First-principles data

MACE-MPA-0 (machine-learned potential) run on RuCuZn2 (space group P4/mmm) finished: cell volume per atom = 13 A^3/atom
TM run on Bi1 F6 K1 Na1 Rb1 (space group F4̄3m) finished: cell volume per atom = 18 A^3/atom
r2SCAN meta-GGA run on Ba2 Hf1 S2 Se2 (space group I4/mmm) finished: cell volume per atom = 29 A^3/atom
DFT (PBEsol) run on Cs1 Hg1 Na1 S2 (space group I4̄m2) finished: cell volume per atom = 27 A^3/atom
HSE06 hybrid DFT run on ordered Rb₀.₅Na₀.₅HI₂ (space group I222) finished: cell volume per atom = 38 A^3/atom
PET-OMat-S (machine-learned potential) run on Al2 Ge1 N4 Zn1 (space group I4̄2m) finished: cell volume per atom = 11 A^3/atom
DFT (PBEsol) run on Al3 As5 B2 (space group Imm2), (100) biaxial strain, ε = -1.5% finished: cell volume per atom = 18 A^3/atom
r2SCAN meta-GGA run on Co1 Nb3 (space group Pm3̄n) finished: cell volume per atom = 16 A^3/atom
mBEEF run on ordered Cs₀.₅K₀.₅H (space group R3m) finished: cell volume per atom = 29 A^3/atom
rVV10 run on Cl6 Hg2 Mg1 (space group C2/m) finished: cell volume per atom = 25 A^3/atom
DFT-LDA run on Cu1 O6 Sc3 (space group P1̄), (010) biaxial strain, ε = -1.5% finished: cell volume per atom = 10 A^3/atom
SG4 run on ordered PbSe₀.₅Te₀.₅ (space group P3̄m1) finished: cell volume per atom = 38 A^3/atom
DFT-LDA run on Pb1 S1 Se1 Sn1 (space group C2/m) finished: cell volume per atom = 25 A^3/atom
r2SCAN meta-GGA run on half-Heusler VNiSb, pressurized to 2.5 GPa finished: cell volume per atom = 17 A^3/atom
r2SCAN+SOC run on Ag1 C2 Rb1 (space group P4/mmm) finished: cell volume per atom = 27 A^3/atom
PET-OMat-S (machine-learned potential) run on ferroelectric lithium metaniobate, -1.2% uniaxial strain parallel to [0001] finished: cell volume per atom = 11 A^3/atom [experimental value: unstrained LiNbO3 (R3c): volume = 10.62 Å³/atom (293 K, diffraction)]
HSE06 hybrid DFT run on Co1 Cu3 (space group Pmmm) finished: cell volume per atom = 12 A^3/atom
SG4 run on Bi1 Pb1 Sb1 Zn1 (space group Cc) finished: cell volume per atom = 33 A^3/atom
DFT (PBEsol) run on In3NAs2 (space group P3m1), -2% biaxial strain in the (10-10) plane finished: cell volume per atom = 23 A^3/atom
DFT-LDA run on Ag4 Sb1 Sn1 (space group P4/mmm), (110) biaxial strain, ε = +0.5% finished: cell volume per atom = 19 A^3/atom
DFT (PBEsol) run on LaHf2Ni (space group P4/mmm) finished: cell volume per atom = 21 A^3/atom
MS-B86bl run on Ca1 Hf2 O6 Pb1 (space group Imm2) finished: cell volume per atom = 14 A^3/atom
r2SCAN meta-GGA run on Cs3 H1 O4 Se1 (space group P4̄3m) finished: cell volume per atom = 25 A^3/atom
HSE06+D3(BJ) run on Br5 H2 In1 (space group P1) finished: cell volume per atom = 28 A^3/atom
DFT-LDA run on Cu3 Li1 (space group Pm3̄m) finished: cell volume per atom = 11 A^3/atom
DFT-LDA run on Zn5STe4 (space group I-4) finished: cell volume per atom = 25 A^3/atom
r2SCAN meta-GGA run on Bi1 K1 S1 Te1 (space group R3m) finished: cell volume per atom = 32 A^3/atom
PET-OMat-S (machine-learned potential) run on NbWB2 (space group Pmc21) finished: cell volume per atom = 11 A^3/atom
r2SCAN meta-GGA run on Na2TaBiO6 (space group R3), +1.6% biaxial strain in the (0001) plane finished: cell volume per atom = 13 A^3/atom
r2SCAN meta-GGA run on Au1 Ni1 Pb2 (space group P3̄m1), (101̄0) biaxial strain, ε = -3.6% finished: cell volume per atom = 21 A^3/atom
PET-OMAD-S (machine-learned potential) run on HfScB4 (space group P6/mmm), 1 + 1 superlattice finished: cell volume per atom = 10 A^3/atom
MACE-MPA-0 (machine-learned potential) run on β-plumbic oxide (space group P4₂/mnm) finished: cell volume per atom = 15 A^3/atom [experimental value: volume = 13.88 Å³/atom (diffraction)]